DFT results

At the r2SCAN+rVV10 level, Ca2BiAlO6 (P21/c) shows a bulk modulus of 164 GPa.
According to r²SCAN, the (101) facet of AgInSnSeS$_3$ (Ima2, No. 46) has a specific surface energy of 0.41 J/m².
At the r2SCAN+rVV10 level, Tm2MgCS2 (P-3m1) shows a bulk modulus of 109 GPa.
At the r2SCAN+U+rVV10 level, the (601) facet of Cu$_2$O (cuprous oxide) (C2/m, No. 12) (remark: may be polar) shows a specific surface energy of 1.11 J/m².
According to r2SCAN+rVV10, the (0001) facet of CsAc$_3$Sb$_2$S$_2$ (R$\bar{3}$m, No. 166) has a specific surface energy of 0.44 J/m².
When CaO (Fm-3m) is measured, the volume is 13.92 Å³/atom (300 K, diffraction). At the HSE level, CaO (calcium oxide) shows a mean atomic volume of 13.8 Å³ per atom.
According to r²SCAN, Ti$_2$RuO$_6$ (Pmma, No. 51) has a density ρ of 5.16 g/cm3, a decomposition energy ΔE$_d$ (compound minus competing phases) of 26 meV per atom, an E$_{coh}$ of 6.22 eV per atom and a DOS(E$_F$) of 0.20 per eV per atom.
According to r²SCAN, InSiAsO$_6$ (P$\bar{3}$1c, No. 163) has a mean atomic volume of 10.0 Å³ per atom.
At the r2SCAN, from the Fermi surface level, Nb$_2$IrAl$_3$ (P6$_3$/mmc, No. 194) shows a mean free-carrier plasma frequency ω$_{pl}$ of 2.95 eV.
At the r²SCAN level, EuHf$_{17}$(CN$_2$)$_9$N$_{17}$F (P3m1, No. 156) shows a mean atomic volume of 12.4 Å³ per atom.
At the r²SCAN level, NaCaAlGeO$_5$ (P2$_1$, No. 4) shows a density ρ of 3.85 g/cm3, a decomposition energy ΔE$_d$ (compound minus competing phases) of 118 meV per atom and an E$_{coh}$ of 5.32 eV per atom.
At the GGA-PBEsol level, the (11-2) surface of Ti2Ir3Zn (C2/m) shows a WF of 4.76 eV.